Simulation summary

According to PBE, Si on the Ga site (SiGa) in ScGaO3 (scandium gallium oxide) [R3c, rhombohedral] (1/8 substitution) has a unit-cell edge length a of 5.227 angstrom, a length of lattice vector c of 14.06 angstrom, a ⟨d_NN⟩ (dopant site, 6-fold coordination) of 1.854 angstrom and a relative variation of the volume per atom of 0.632 %.
At the PBEsol level, Ge on the In site (GeIn) (site 3 of 3) in In3GaS6 (indium gallium sulfide) [R3, rhombohedral] (1/9 substitution) shows a unit-cell edge length a of 6.439 angstrom, a length of lattice vector c of 17.32 angstrom, a ⟨d_NN⟩ (dopant site, 6-fold coordination) of 2.548 angstrom and a relative variation of the volume per atom of -0.736 %.
At the PBE level, Sb on the Se site (SbSe) in a sheet of GeSe (1/18 substitution) shows a unit-cell edge length a of 3.955 angstrom, a b lattice parameter of 4.241 angstrom, a height difference Δz between the highest and lowest atoms of 3.166 angstrom, a ⟨d_NN⟩ (dopant site, 3-fold coordination) of 2.798 angstrom and a relative variation of the area per atom of -0.920 %.
At the rev-vdW-DF2 level, BN [P-6m2, hexagonal] shows a unit-cell edge length a of 2.511 angstrom, a length of lattice vector c of 6.477 angstrom, a ρ_calc of 2.331 g/cc, a mean nearest-neighbour (NN) spacing of 1.449 angstrom and an average layer-to-layer distance of 3.239 angstrom. Experiment gives it a = 2.504, c = 6.661 Å (α, hexagonal). Experiment gives BN (cubic, F-43m) a density of 3.48 g/cm³ (theoretical full density).
According to PBE, N on the C site (NC) in Sn2CGe [P-4m2, tetragonal] (dopant: N, 25%) has a unit-cell edge length a of 3.997 angstrom, a length of lattice vector c of 5.678 angstrom, a ⟨d_NN⟩ (dopant site, 4-fold coordination) of 2.333 angstrom and a relative variation of the volume per atom of 0.336 %.
At the PBEsol level, AgCrS2 (silver chromium sulfide) [R3m, rhombohedral] shows a unit-cell edge length a of 3.475 angstrom and a length of lattice vector c of 19.99 angstrom. When it is measured, a = 3.498, c = 20.537 Å (rhombohedral, 300 K, hexagonal setting, neutron powder diffraction).
At the LDA level, Zr on the Hf site (ZrHf) (site 1 of 2) in Hf3Si3P8 [Imm2, orthorhombic] (1/6 substitution) shows a unit-cell edge length a of 7.076 angstrom, a b lattice parameter of 7.511 angstrom, a length of lattice vector c of 10.04 angstrom, a ⟨d_NN⟩ (dopant site, 6-fold coordination) of 2.599 angstrom and a relative variation of the volume per atom of 0.294 %.
According to r2SCAN, O on the N site (ON) (site 3 of 5) in Ga6N5P [Cm, monoclinic] (1/10 substitution) has a unit-cell edge length a of 17.40 angstrom, a b lattice parameter of 3.313 angstrom, a length of lattice vector c of 5.332 angstrom, a ⟨d_NN⟩ (dopant site, 4-fold coordination) of 2.056 angstrom and a relative variation of the volume per atom of 1.313 %.
According to PBEsol, Zn substituting for Al (next to 2 P and 2 Sb) in Al3PSb2 [Cm] (1 in 15) has a unit-cell edge length a of 7.240 angstrom, a b lattice parameter of 12.55 angstrom, a length of lattice vector c of 4.154 angstrom, a ⟨d_NN⟩ (dopant site, 4-fold coordination) of 2.515 angstrom and a relative variation of the volume per atom of -0.492 %.
According to PBE, BaCuCoAs2 [I-4m2] has a unit-cell edge length a of 4.129 angstrom, a length of lattice vector c of 12.19 angstrom, a ρ_calc of 6.548 g/cc, a mean nearest-neighbour (NN) spacing of 2.611 angstrom and a shortest interatomic distance of 2.405 angstrom.
According to r2SCAN, Ba on the La site (BaLa) in intermetallic LaAl6 [P4/nbm, tetragonal] (1/4 substitution) has a unit-cell edge length a of 6.032 angstrom, a length of lattice vector c of 8.060 angstrom, a ⟨d_NN⟩ (dopant site, 12-fold coordination) of 3.316 angstrom and a relative variation of the volume per atom of 2.111 %.
At the PBEsol level, Mo on the Ti site (MoTi) in NbTi2CN2 [Immm, orthorhombic] (dopant: Mo, 25%) shows a unit-cell edge length a of 3.036 angstrom, a b lattice parameter of 4.295 angstrom, a length of lattice vector c of 9.187 angstrom, a ⟨d_NN⟩ (dopant site, 6-fold coordination) of 2.173 angstrom and a relative variation of the volume per atom of 0.785 %.
At the r2SCAN level, HfNb3C4 [R-3m] shows a unit-cell edge length a of 3.192 angstrom and a length of lattice vector c of 31.31 angstrom.
At the PBEsol level, Zn on the Cu site (ZnCu) in sulvanite-type TaCu3S4 (dopant: Zn, 16.7%) shows a unit-cell edge length a of 5.462 angstrom and a relative variation of the volume per atom of 0.771 %.
At the PBEsol level, Sn substituting for Sb in CuPt-ordered In2AsSb [R3m] (1 in 7) shows a unit-cell edge length a of 4.437 angstrom, a length of lattice vector c of 22.05 angstrom, a ⟨d_NN⟩ (dopant site, 4-fold coordination) of 2.753 angstrom and a relative variation of the volume per atom of -0.137 %.
According to rev-vdW-DF2, P on the Te site (PTe) (site 1 of 3) in MoWSeTe3 [P3m1, trigonal] (1/12 substitution) has a unit-cell edge length a of 3.465 angstrom, a length of lattice vector c of 13.63 angstrom, a ⟨d_NN⟩ (dopant site, 3-fold coordination) of 2.399 angstrom and a relative variation of the volume per atom of -2.012 %.